DFT results

- ScNa2AsS4 (P2/m, no. 10): HSE06 formation energy from the elements -1.2 eV per atom
- ordered CuGa$_{0.5}$Al$_{0.5}$S$_{2}$ (I$\bar{4}$2m, No. 121): PET-OMAD-S (machine-learned potential) formation energy from the elements -0.7 eV per atom
- MgHg$_{5}$S$_{4}$Te$_{2}$ (P3m1, No. 156): PBEsol+D3 formation energy from the elements -0.4 eV per atom
- scheelite NbLuO$_{4}$: WC formation energy from the elements -3.4 eV per atom
- Al$_{3}$RuFe$_{2}$ (P4/mmm, No. 123): SevenNet-l3i5 (machine-learned potential) formation energy from the elements -0.5 eV per atom
- NiRh$_{2}$Mo$_{3}$ (P$\bar{6}$m2, No. 187): OFR2 formation energy from the elements 0.0 eV per atom
- ordered Cd$_{0.25}$Hg$_{0.75}$SbAs (R3m, No. 160): HSE06 (remark: doubtful: it includes the strain energy of another functional's geometry) formation energy from the elements 0.1 eV per atom
- ZrSeS (Cm, No. 8): r²SCAN+D3(BJ) formation energy from the elements -1.7 eV per atom
- TiRu (Pnma): PBEsol formation energy from the elements -0.4 eV per atom [observed: TiRu (Pm-3m): formation enthalpy = -154 kJ/mol (by calorimetry)]
- Y2Co3Ge (R-3m): r2SCAN formation energy from the elements -0.2 eV per atom
- FeTiBa$_{2}$O$_{6}$ (Fm$\bar{3}$m, No. 225): r2SCAN formation energy from the elements -2.8 eV per atom
- Al$_{2}$CdTe$_{4}$ (P4/nbm, No. 125): MS2 (remark: doubtful: it includes the strain energy of another functional's geometry) formation energy from the elements -0.3 eV per atom
- Mg$_{3}$GeN (Pm$\bar{3}$m, No. 221): PBEsol formation energy from the elements -0.5 eV per atom
- Co3In2B2 (Cmmm): PET-OMat-S (machine-learned potential) formation energy from the elements 0.0 eV per atom
- MgCd2ZnS4 (P-42m): PET-OMAD-S (machine-learned potential) formation energy from the elements -0.9 eV per atom
- AgNi$_{4}$Sb (C2/m, No. 12): PBEsol formation energy from the elements 0.0 eV per atom